First-principles data

rammelsbergite (NiAs2) in Pnnm, (100) surface, 7.0 Å film by LDA → work function 5.06 eV
Pb<sub>2</sub>SeTe in Cm, monoclinic by r2SCAN → mean distance from Se to its 6 nearest neighbours 3.118 Å
SSeTi in P6<sub>3</sub>mc, hexagonal, free-standing 2D crystal, 4 layers by PBE+D3(BJ) → calculated band gap 0.00 eV
CoAl7 in P2/m by PBEsol → density of states within about 0.2 eV of the Fermi level 0.471 states/eV per atom
Cu<sub>2</sub>Sb<sub>2</sub>Sr in P4/nmm, tetragonal by PBEsol → calculated band gap 0.00 eV [measured: band gap 0 eV (a metal, no gap)]
FeSi-type GaPt, neutral Ga monovacancy (V<sub>Ga</sub>), 32-atom cell, Ga-rich by PET-OMat-S (machine-learned potential) → formation energy 1.70 eV
Au, (111) surface plane, 11.8 Å film by PBEsol → surface energy 1.00 J/m² [measured: Au (Fm-3m): mean surface energy 1.4 J/m² (solid-vapor)]
O<sub>7</sub>Sc<sub>2</sub>SiTi in Cm, monoclinic by PBEsol → density 3.429 g/cm³, mean distance to the nearest neighbour 1.778 Å, lattice constant a 6.402 Å, lattice constant b 8.670 Å, lattice constant c 4.952 Å, β of the conventional cell 101.7 °
CoFe<sub>4</sub> in C2/m, monoclinic, (100) surface plane, 10.5 Å film by MEAM (force field) → surface energy 2.40 J/m²
Bi<sub>5</sub>SbSeTe<sub>8</sub>, neutral antisite Se on the Te sublattice (Se<sub>Te</sub>) (site 3 of 8) in a sheet, 30-atom cell, from the pure elements by PBEsol → formation energy -0.33 eV
RuCuAl4 in P4/mmm by SevenNet-0 (machine-learned potential) → shear modulus (Hill average) 21.04 GPa, Young's modulus (Hill average) 59.29 GPa, elastic constant C11 130.3 GPa, elastic constant C12 87.70 GPa, elastic constant C13 100.9 GPa, elastic constant C33 150.5 GPa
pyrite-type PtSb<sub>2</sub>, (001) surface plane, 13.1 Å film by PBE → surface energy 0.71 J/m²